DFT results

C10H6O6 (C2/c), at 0.5 GPa / evGW0@r2SCAN / calculated E_gap: 4.97 eV
ZnRb₂Cl₂Br₂ (I4/mmm) / DFT-PBEsol / volume per atom: 29.4 Å³ per atom
FeGe₂F₆ (P1̄), -2% (001) biaxial strain / DFT-HSE06 / net spin moment: 0.44 μ_B/atom
Al₃IrTa₂ (P6₃/mmc) / DFT-PBEsol / E_form: -0.55 eV/atom
HfMgN₂ (P3m1), -1% (112̄0) biaxial strain / DFT-HSE06 / calculated smallest direct gap: 4.444 eV / strain energy: 3.084 meV per atom / average in-plane stress (tensile positive): -4.047 GPa
Sc₂GeTe₄ (C2/m) / MACE-MPA-0 (machine-learned potential) / volume per atom: 29.9 Å³ per atom
Al₃InAs₃P (Amm2), shear strain of +3% between the [100] and [001] directions / DFT-HSE06 / E_onset (α = 10 μm⁻¹): 3.182 eV / R at 589 nm: 26.61 % / refractive index n (λ = 589 nm): 3.131 / imaginary part of the refractive index at 589 nm: 0.015 / refractive index n (λ = 193 nm): 1.930 / imaginary part of the refractive index at 193 nm: 2.818
Co₆RhRu (Pmm2), +1% (001) biaxial strain / DFT-PBEsol / volume per atom: 11.4 Å³ per atom
PtMn₅ (Pmmm), at the lattice parameters of Mn₅Co / DFT-r2SCAN / average nearest-neighbour interatomic distance: 2.241 Å / average distance from the Pt site to its 14 nearest neighbors: 2.562 Å
CdPb₂SeTe₂ (I4/mmm) / HISS / calculated E_gap: 0.44 eV
PdNiIn4 (P4/mmm), on the lattice of PdAuIn4 / DFT-r2SCAN / average nearest-neighbour interatomic distance: 2.783 Å / average distance from the Ni site to its 8 nearest neighbors: 2.771 Å
Sn₂LiLu (P4/nmm) / PET-OMAD-S (machine-learned potential) / Hill shear modulus: 27.15 GPa / VRH-averaged elastic modulus E: 69.37 GPa / elastic tensor component C11: 85.79 GPa / elastic tensor component C12: 57.46 GPa / elastic tensor component C13: 33.99 GPa / elastic tensor component C33: 61.94 GPa
Sn₄Pd (Ccce) / DFT-r2SCAN / volume per atom: 24.2 Å³ per atom; vs observed: volume = 23.55 Å³/atom (diffraction)
Rh₃P₂ (P4̄m2) / PBEsol+DMFT / highest long-lived on-site d-electron moment in the paramagnetic (PM) phase: 0.049 Bohr magnetons / maximum instantaneous local moment of a d shell: 1.178 Bohr magnetons / mass enhancement factor: 1.088
CuMo₄Ti (F4̄3m) / DFT-r2SCAN / volume per atom: 16.3 Å³ per atom
IrKTe₂ (R3̄m) / DFT (LDA) / calculated E_gap: 0.75 eV
Pt₅Co₃Ti (Imm2) / DFT-r2SCAN / volume per atom: 14.0 Å³ per atom
Mn₂SiGe (P2₁), +1.6% equibiaxial strain in (001), other strain components zero / DFT-r2SCAN (remark: doubtful) / strain energy: 6.666 meV per atom / average in-plane stress (tensile positive): 4.949 GPa
Au₃Pd₄Ta₂ (C2/m) / DFT (LDA) / electronic density of states near the Fermi level (within about 0.2 eV): 0.330 states/eV per atom
Sn₂GeSi₅ (Ima2) / DFT-PBEsol / Hill shear modulus: 43.71 GPa / VRH-averaged elastic modulus E: 109.0 GPa / maximum phonon frequency at Γ (simulation cell): 434.5 cm⁻¹ / energy difference ΔE with respect to the Amm2 ordered configuration: 7.740 meV per atom / Hill-averaged Poisson ratio: 0.246 / Vickers hardness (empirical model): 6.600 GPa
C₆H₆F₈O₆ (C2/c), pressurized to 1 GPa / r2SCAN+D3(BJ) / calculated E_gap: 5.23 eV
CrTa₂Ba₃O₉ (P3̄m1) / r2SCAN+rVV10 / electronic density of states near the Fermi level (within about 0.4 eV): 0.136 states/eV per atom / spin polarisation of the electronic states near the Fermi level: -69.99 % / largest atomic spin magnetic moment: 2.306 Bohr magnetons
ZnHg₂PbSe₄ (R3m), at the lattice parameters of PbHg₂ZnS₄ / DFT-PBEsol / calculated smallest direct gap: 0.463 eV
C₃₀H₁₈ (C2/c) / HSE06+D3 / shortest H–neighbor distance in the first coordination shell: 1.081 Å / maximum distance from H to its first-shell neighbors: 1.084 Å
MgP₂ (Cmce) / DFT-PBEsol / elastic Debye temperature θD: 500.3 K / directionally averaged hole effective mass (harmonic mean): 2.114 m_0
Ni5In2Bi (I4/mmm) / DFT-PBEsol / E_form: 0.08 eV/atom
cubic SnK₂Cl₆, -2% (001) biaxial strain / DFT-r2SCAN / mass per unit volume: 2.779 g cm⁻³ / average nearest-neighbour interatomic distance: 2.665 Å / shortest Sn–neighbor distance in the first coordination shell: 2.430 Å / maximum distance from Sn to its first-shell neighbors: 2.452 Å / strain perpendicular to the (001) plane: 2.004 %; vs observed: unstrained SnK2Cl6 (cubic, Fm-3m): density = 2.71 g/cm³
Sn₂Ni₃Co₃ (Pm) / DFT-PBEsol / net spin moment: 0.46 μ_B/atom
Ni2AgCu5 (C2/m), +2% biaxial strain in the (010) plane / DFT-PBEsol / net spin moment: 0.00 μ_B/atom
fluorite-type CoSi2 (Fm-3m) / GFN1-xTB (tight binding) / volume per atom: 13.7 Å³ per atom; vs observed: volume = 12.87 Å³/atom (diffraction)
Al₄OsLa (Pmma), -1.2% (010) biaxial strain / BEEF-vdW / calculated E_gap: 0.00 eV
Sn₂TiZr₂Se₁₀ (P3m1) / rev-vdW-DF2 / E_form: -0.89 eV/atom